First-principles data

With PBEsol, we obtain for trigonal CoRu2 (P-3m1) (in the CoAl2 lattice) a bare c-axis plasma frequency ω_p,c of 6.348 eV, a ⟨ρλ⟩ (orientational average) of 4.119 10⁻¹⁶ Ω m², a resistivity–mean free path product in the basal plane of 3.566 10⁻¹⁶ Ω m² and a ρ_0λ along c of 5.970 10⁻¹⁶ Ω m². Measurements on BeTe (F-43m) find a highest zone-centre phonon of 461 cm⁻¹ (film, Raman scattering). Calculations on B3 BeTe with revPBE (remark: doubtful; without LO-TO splitting) yield a top zone-centre optical mode of 677 cm-1.